Simulation summary

Measurements on unstrained Cr2MnO4 (Fd-3m) find a band gap of 2.5 eV (single crystal, 10 K, optical conductivity onset from reflectivity). We ran hybrid DFT (HSE06) on cubic Cr2MnO4 in F-43m, #216 ((001) in-plane biaxial strain of +2%) and found that its calculated band gap is 3.66 eV.
We ran DFT-PBE on a 2D slab of As4Br3P3 (-2.4% uniaxial strain along the shortest lattice vector) and found that its calculated band gap is 1.03 eV.
We ran DFT-PBE on rhombohedral C5Si4Sn in R3m, #160 ((0001) in-plane biaxial strain of +3%) and found that its calculated band gap is 1.28 eV.
We ran optB88-vdW on rhombohedral GeSb2SnTe5 in R3m, #160 and found that its calculated band gap is 0.27 eV.
As measured, Te2W (1T', 6-layer polytype) has a band gap of 0.06 eV (quantum spin Hall monolayer on bilayer graphene/6H-SiC, ARPES). We ran HSE06@PBE on 2H-Te2W and found that its calculated band gap is 1.17 eV.
We ran PBE0@PBE on In3GaSe4 in P3m1 and found that its calculated band gap is 1.63 eV.
When Pt2GeSi in P21/m (+1.5% biaxial strain in the (010) plane) is calculated with DFT-PBE, the calculated band gap is 0.00 eV.
When HgGaSeTe in P4/mmm is calculated with optB86b-vdW, the calculated band gap is 0.00 eV.
When ZnTe (F-43m) is measured, the band gap is 2.39 eV (2 K). When ZnTe in F-43m is calculated with DFT-PBEsol, the calculated band gap is 1.27 eV.
We ran hybrid DFT (HSE06) on trigonal Bi3SeTe2 in P-3m1, #164 (remark: doubtful: the step to a band edge, which was taken from another method's bands, may not hold here) and found that its calculated band gap is 0.00 eV.
When niningerite (MgS) (uniaxial [001] strain of -1.5%) is calculated with HSEsol, the calculated band gap is 3.70 eV.
When alpha-BiFeO3 ((0001) in-plane biaxial strain of -1.5%) is calculated with DFT-PBEsol, the calculated band gap is 0.80 eV.
We ran revTPSS on Li8GeO6 in R-3 (on the lattice of Li8SnO6) and found that its calculated band gap is 3.73 eV.
We ran DFT (r2SCAN) on orthorhombic Ba3HfO9Ti2 in Pmm2, #25 and found that its calculated band gap is 2.59 eV.
We ran HSE06@PBE on monoclinic AsCl8Ta in P2, #3 and found that its calculated band gap is 3.39 eV.
We ran GW (G0W0 from LDA) on tetragonal F2HfO in P4/mmm, #123 (P = 3 GPa) and found that its calculated band gap is 6.85 eV.